CoCuAl2 (Fm-3m) by r2SCAN meta-GGA → formation energy per atom -0.3 eV/atom
Sr2SnGeS4 (Cm) by DD-r2SCANH with spin-orbit coupling → smallest vertical gap relative to the band gap Eg, both from DD-r2SCANH 0.00 eV
Cu2Ac3BaN4 (#38), compare: mixture by PBEsol against the same mixture relaxed again → PBEsol decomposition energy ΔE_decomp (compound minus competing-phase mixture) -12 meV per atom
ReC12As3N12F32 (#1) by r2SCAN meta-GGA → atomic volume 14 Å³ per atom
spinel Cr2CuSe4 by r2SCAN meta-GGA → bulk elastic modulus 80 GPa [experiment: bulk modulus = 82 GPa (powder, 300 K, diamond-cell X-ray diffraction in helium)]
ordered NiCuGa0.25Al1.75 (#215) by r2SCAN meta-GGA → D_calc 6.33 g/cm^3, decomposition energy ΔEd (compound minus competing phases) 39 meV per atom, cohesive energy 4.31 eV/atom, electronic density of states at the Fermi level N(EF) 0.22 per eV per atom
PdNi3Si4 (#11), (012) slab, non-spin-polarized by r2SCAN meta-GGA → specific surface energy 1.5 J/m^2
T′-phase CuLa2O4 by r2SCAN+U+rVV10 → calculated minimum direct band gap 1.04 eV
CuPt (#227) by r2SCAN meta-GGA → net magnetization 0.0 Bohr magnetons per atom
Ba4Mn3ThP8O32 (#12), (100) slab by r2SCAN+U (remark: may be polar) → specific surface energy 0.6 J/m^2
MnNiSi (Pnma) by r2SCAN meta-GGA → maximum local moment m_max 3.15 μB, μ_0M_s 0.99 T, absolute DOS spin polarization at EF 10 %, energy of the lowest non-ferromagnetic order relative to the ferromagnetic state 55 meV per magnetic atom [experiment: net moment = 0.873 μB/atom]
Cr2Ni5O8 (#147) by r2SCAN meta-GGA → atomic volume 9 Å³ per atom
Cu3YS3 (#148) by HSE06 hybrid DFT → calculated minimum direct band gap 2.52 eV [experiment: Cu3YS3 (trigonal, P-3): band gap = 1.78 eV (conductivity)]
Rh2FeSc (#225) by r2SCAN meta-GGA → D_calc 8.57 g/cm^3, decomposition energy ΔEd (compound minus competing phases) 41 meV per atom, cohesive energy 5.51 eV/atom, electronic density of states at the Fermi level N(EF) 0.45 per eV per atom
SiPSe (P21/c) by r2SCAN+rVV10 → D_calc 3.25 g/cm^3, decomposition energy ΔEd (compound minus competing phases) 21 meV per atom, cohesive energy 4.01 eV/atom
NbRh3 (P63/mmc) by r2SCAN meta-GGA → bulk elastic modulus 274 GPa
Ag3TmCl6 (#148) by r2SCAN meta-GGA (remark: 4f moments left out) → net magnetization 0.0 Bohr magnetons per atom
Hf2PdS4 (#12) by r2SCAN meta-GGA → atomic volume 21 Å³ per atom
Sc5Te6Se2 (C2/m) by DFT (PBEsol) → atomic volume 28 Å³ per atom
SnNaSbO3 (#198) by r2SCAN meta-GGA → calculated minimum direct band gap 1.95 eV
RbTaF6 (R-3) by r2SCAN meta-GGA → formation energy per atom -3.5 eV/atom
ordered Zr3Si2Se0.25S0.75 (#2) by DFT-LDA → D_calc 6.04 g/cm^3, decomposition energy ΔEd (compound minus competing phases) 45 meV per atom, electronic density of states at the Fermi level N(EF) 0.29 per eV per atom
Cr16Bi3Ag3TlNaO56 (#79) by r2SCAN meta-GGA → net magnetization 0.0 Bohr magnetons per atom
Nb4O (#139), (112) slab by r2SCAN meta-GGA → E_vac − EF 4.4 eV
AcGe2 (#191), (11-22) slab by r2SCAN+rVV10 → specific surface energy 0.8 J/m^2
Cu7La10O22 (#65), (010) slab by r2SCAN+U+rVV10 → IP 6.3 eV
Ba2La2Sb3 (I213) by r2SCAN+rVV10 → E_surf for the lowest-energy termination of the most easily formed face 0.58 J/m^2, work function of the most stable termination of the lowest-energy surface 2.19 eV
Be5Rh6Ti (#65), (010) slab by RPBE → O adsorption energy (RPBE) -0.78 eV, N adsorption energy (RPBE) -0.36 eV, RPBE adsorption energy difference E_ads(N) − E_ads(O) 0.41 eV
Re2NbC2 (#166) by r2SCAN meta-GGA → net magnetization 0.0 Bohr magnetons per atom
Ta4Ti2CaN10 (#8), He_i by r2SCAN meta-GGA (remark: in a cell of 34 atoms) → He binding energy (one added atom) -0.50 eV, V(host + one He atom) − V(host) 0.9 Å³
GaAu2Ge3As (#51), (001) slab, sites: 1 by RPA, on RPBE's structures → adsorption energy of OH in the random phase approximation 1.10 eV
Ge2SeS3 (P2/c) by G0W0 from r2SCAN → calculated QP gap at the G0W0 level 2.09 eV